Within vdW-DF-cx, orthorhombic AlCo2IrTi2 (Amm2, no. 38) (biaxially strained by -0.75% in the (100) plane) is found to have a calculated band gap of 0.00 eV.
bcc Ru was studied in GGA-PBE (remark: doubtful: the cell is unstable against strain in DFT), where its elastic constant C11 equals 54.95 GPa, its elastic constant C12 equals 395.8 GPa and its elastic constant C44 equals 180.1 GPa.
tetragonal TiMgO3 (P4mm, no. 99) (at p = 5 GPa) was studied in r²SCAN, where its volume equals 11.6 Å³ per atom. Experiment gives TiMgO3 (R-3) at ambient pressure a volume of 10.25 Å³/atom (diffraction).
Within GGA-PBEsol, tetragonal MnKP (P4/nmm, no. 129) is found to have a density of 2.674 g/cm³, a mean distance to the nearest neighbour of 2.616 Å, a lattice constant a of 3.868 Å, a lattice constant c of 10.38 Å and a mean distance from the P site to its 4 nearest neighbours of 2.308 Å. Experiment gives it a = 4.25 Å (295 K, neutron powder diffraction).
WMo (Cmmm) was studied in GGA-PBE (remark: without LO-TO splitting), where its top optical phonon equals 242 cm⁻¹.
Within GGA-PBEsol, orthorhombic ZrMg2O4 (Imma, no. 74) (ε_[010] = +2%, uniaxial) is found to have an energy relative to the unstrained cell of 3.437 meV/atom and a uniaxial stress, positive in tension of 4.792 GPa.
rhombohedral Sc2LaBO6 (R32, no. 155) was studied in vdW-DF-C09 (remark: doubtful: it includes the strain energy of another functional's geometry), where its energy of formation equals -3.26 eV per atom.
MoSiC2 (P3m1) (+1.5% biaxial strain in the (0001) plane) was studied in GGA-PBE, where its density of states within about 0.2 eV of the Fermi level equals 0.451 states/eV per atom, its energy relative to the unstrained cell equals 5.955 meV/atom and its mean in-plane stress, positive in tension equals 5.470 GPa.
Within PET-OMat-S (machine-learned potential), orthorhombic In4P3As (Amm2, no. 38) is found to have a volume of 27.2 Å³ per atom.
Within GGA-PBE, tetragonal HfGeSi4N8 (I-4, no. 82) (biaxially strained by -3% in the (001) plane) is found to have an energy relative to the unstrained cell of 15.06 meV/atom and a mean in-plane stress, positive in tension of -7.273 GPa.
Within r2SCAN+rVV10, B2 CoFe (Pm-3m) (+1% biaxial strain in the (001) plane) is found to have a density of states within about 0.2 eV of the Fermi level of 0.327 states/eV per atom, a mean Fermi velocity of 6.886 10⁵ m/s, a spin polarisation near the Fermi level of -18.99 % and a largest spin moment on one atom of 3.050 μB. As measured, unstrained CoFe (Pm-3m) has an ordered moment of 2.9 μB (for Fe, ordered alloy, neutron diffraction and magnetometer).
Within GGA-PBE, B20 NiSi (P213, no. 198) (ε_[001] = -1%, uniaxial) is found to have a volume of 11.5 Å³ per atom. Experimentally, unstrained NiSi (Pnma) has a volume of 12.09 Å³/atom (diffraction).